{"compound": "ordered LiIn0.5Al0.5Se0.75S1.25", "space_group": "P1", "system": "(100) in-plane biaxial strain of +0.5%", "method": "PBEsol", "lattice constant a [Å]": 6.731, "lattice constant b [Å]": 6.798, "lattice constant c [Å]": 8.139, "density [g/cm³]": 3.298, "mean distance to the nearest neighbour [Å]": 2.358, "shortest distance from Al to its first shell of neighbours [Å]": 2.259}
{"compound": "YAlCl6", "space_group": "C2", "system": "(001) in-plane biaxial strain of +1%", "method": "PET-OMat-S+D3(BJ) (machine-learned potential)", "volume [Å³ per atom]": 26.4}
{"compound": "MgMnSe2", "space_group": "P-4m2", "system": "(001) in-plane biaxial strain of -1%", "method": "LDA", "hole mass (harmonic mean over directions) [m_e]": 0.328, "largest spin moment on one atom [μB]": 4.135, "magnetocrystalline anisotropy (positive for an easy axis) [meV/atom]": 0.028, "magnetocrystalline anisotropy per volume (positive for an easy axis) [MJ/m³]": 0.179, "orbital moment of the most magnetic element [μB]": 0.017}
{"compound": "TiTaGe2Si2", "space_group": "F222", "method": "PET-OMat-S (machine-learned potential)", "formation energy [eV per atom]": -0.40}
{"compound": "TiVRh", "space_group": "P2/c", "system": "under 10 GPa", "method": "r²SCAN", "lattice constant a [Å]": 5.986, "lattice constant b [Å]": 6.058, "lattice constant c [Å]": 9.544, "density [g/cm³]": 8.166, "mean distance to the nearest neighbour [Å]": 2.511, "shortest distance from Ti to its first shell of neighbours [Å]": 2.516}
{"compound": "ScCoGa5", "space_group": "P4/mmm", "method": "HISS", "theoretical band gap [eV]": 0.00}
{"compound": "ordered TiPdSi0.5Ge0.5", "space_group": "P2_1/m", "system": "under 8 GPa", "method": "r²SCAN", "remark": "doubtful: the average over energy may be far from the value at the Fermi level itself, and can even change the other way", "density of states within about 0.4 eV of the Fermi level [states/eV per atom]": 0.375}
{"compound": "RuB", "space_group": "P-6m2", "system": "-1.6% uniaxial strain along [11-20]", "method": "r²SCAN", "mean transverse strain [%]": 0.359}
{"compound": "Cu2Cr3SbS8", "space_group": "R-3m", "method": "r2SCAN+rVV10", "magnetic moment [μB per atom]": 0.62}
{"compound": "C2H2N2O", "space_group": "Pnma", "system": "at 2 GPa", "measured": "C2H2N2O (Pnma): a = 8.519, b = 5.427, c = 7.235 Å (single crystal, 293 K, single-crystal X-ray diffraction, on the paper's own axes)", "method": "HSE06+D3", "lattice constant a [Å]": 8.375, "lattice constant c [Å]": 6.918, "density [g/cm³]": 1.643, "mean distance to the nearest neighbour [Å]": 1.117, "shortest distance from C to its first shell of neighbours [Å]": 1.149, "longest distance from C to its first shell of neighbours [Å]": 1.471}
{"compound": "ZrNi3Ge2", "space_group": "P63/mmc", "method": "PET-OMat-S (machine-learned potential)", "lowest optical phonon at the zone centre (negative if imaginary) [cm⁻¹]": 67.43}
{"compound": "SnO", "space_group": "Pnma", "measured": "SnO (P4/nmm): band gap = 0.7 eV", "method": "GLLB-SC", "theoretical band gap [eV]": 2.71}
{"compound": "Hf3SSeTe4", "space_group": "P3m1", "system": "(0001) in-plane biaxial strain of -0.8%", "method": "r2SCAN+D3(BJ)", "lattice constant a [Å]": 3.838, "lattice constant c [Å]": 19.75, "density [g/cm³]": 7.628, "mean distance to the nearest neighbour [Å]": 2.749, "shortest distance from Hf to its first shell of neighbours [Å]": 2.549, "longest distance from Hf to its first shell of neighbours [Å]": 2.875}
{"compound": "CaHfN2O8", "space_group": "P-3", "method": "mBJ", "hole mass (harmonic mean over directions) [m_e]": 2.177}
{"compound": "GaB4AsSb4", "space_group": "Cm", "system": "(001) in-plane biaxial strain of -2.4%", "method": "optB88-vdW", "density of states within about 0.2 eV of the Fermi level [states/eV per atom]": 0.044}
{"compound": "MnGa4", "space_group": "Im-3m", "method": "PBEsol", "remark": "not the ground state", "magnetic moment [μB per atom]": 0.11}
{"compound": "KNbO3", "space_group": "P4mm", "method": "r²SCAN", "theoretical smallest direct gap [eV]": 2.885}
{"compound": "CsAgAu2Se2", "space_group": "C2/m", "method": "MS1", "remark": "doubtful: it includes the strain energy of another functional's geometry", "formation energy [eV per atom]": -0.51}
{"compound": "NaSbO3", "space_group": "Cmcm", "system": "uniaxial strain ∥ [010]: +2%", "method": "r²SCAN", "remark": "doubtful", "hole mass (harmonic mean over directions) [m_e]": 1.490}
{"compound": "CoPdSi2", "space_group": "P4mm", "method": "MACE-MPA-0 (machine-learned potential)", "formation energy [eV per atom]": -0.40}
{"compound": "Mg2PbZn2Te5", "space_group": "R3m", "method": "PET-MAD-S 1.6 (machine-learned potential)", "lowest optical phonon at the zone centre (negative if imaginary) [cm⁻¹]": -37.36}
{"compound": "Hf2NbWC4", "space_group": "C2/m", "method": "LAK", "theoretical band gap [eV]": 0.00}
{"compound": "YTiZr6Cu4", "space_group": "I4mm", "method": "MACE-MPA-0 (machine-learned potential)", "elastic constant C44 [GPa]": 33.53, "Poisson's ratio (Hill average)": 0.351, "longitudinal speed of sound in a polycrystal [km/s]": 4.519, "transverse speed of sound in a polycrystal [km/s]": 2.166, "elastic Debye temperature [K]": 269.0}
{"compound": "Br3F", "space_group": "Cmc2_1", "system": "under 6 GPa", "method": "LDA", "theoretical smallest direct gap [eV]": 1.454}